Calculations on Hf2S (dihafnium sulfide) (space group #194) (+0.75% equibiaxial strain in (0001)) with rSCAN yield a V/N of 19.5 A^3/atom.

With r²SCAN, we obtain for Rb2CN2 (space group C2/m) a V/N of 20.6 A^3/atom.

With HSE, we obtain for CsCl-type InRh (space group #221) a V/N of 16.4 A^3/atom. In the lab, InRh (Pm-3m) shows a volume of 16.32 Å³/atom (diffraction).

Calculations on LiIrS2 (space group P-3m1) with r²SCAN yield a V/N of 15.9 A^3/atom.

Calculations on BrCa2Cl5Li2 (space group #1) with r²SCAN+rVV10 yield a V/N of 23.6 A^3/atom.

Calculations on BrCaCsI3K (space group #44) with HSE yield a V/N of 47.0 A^3/atom.

With MACE-MPA-0 (machine-learned potential), we obtain for GeHg2P4Sn (space group #82) a V/N of 24.4 A^3/atom.

Calculations on P2Ru2Y (space group #139) with optB88-vdW yield a V/N of 15.8 A^3/atom.